Calculated properties

Formula; Symmetry; Case; Functional; Remark; Result; expt.
GeO₂ (germanium dioxide); I4₁/amd; -; LAK; doubtful: it includes the strain energy of another functional's geometry; energy relative to the Ima2 structure -51.06 meV/atom; -
C1 N2 Zr3; Immm; +3.6% shear strain between [001] and [010]; r²SCAN; -; calculated band gap 0.00 eV; -
Cu1 S2 Ti1; P3̄m1; -; r²SCAN; -; volume 15.2 Å³/atom; -
ordered WS₁.₅Se₀.₅; -; two-dimensional structure; r²SCAN; doubtful; electron affinity 3.92 eV; -
ordered TiGa₀.₅Al₀.₅; Cmmm; -; r²SCAN; -; "density of states within about 0.2 eV of the Fermi level 0.731 states/eV per atom; mean Fermi velocity 3.684 10⁵ m/s"; -
zinc-blende GaN; F-43m; -; PBE; -; calculated band gap 1.78 eV; band gap = 3.23 eV (β, 300 K, direct)
cubic potassium bismuthide; Fm3̄m; -; PBEsol; -; volume 39.1 Å³/atom; K3Bi (P63/mmc): volume = 45.17 Å³/atom (diffraction)
marcasite-type RuP2; Pnnm; +2% uniaxial strain along [100]; HSE06@PBE; -; calculated smallest direct gap 1.664 eV; -
ordered Mg₀.₅Zn₀.₅GeO₃; Cm; on the lattice of MgZnSi2O6; PBE; -; calculated band gap 1.85 eV; -
Heusler TiRu₂Al; -; -; LDA; -; calculated band gap 0.00 eV; -
zinc blende indium arsenide; -; +1.2% biaxial strain in the (111) plane; CHGNet 0.3.0 (machine-learned potential); -; volume 29.9 Å³/atom; unstrained InAs (F-43m): volume = 27.79 Å³/atom (diffraction)
γ′-Fe₄C; Pm3̄m; no spin; LDA; doubtful: it includes the strain energy of another functional's geometry; energy relative to the ferromagnetic start 88.21 meV per Fe atom; -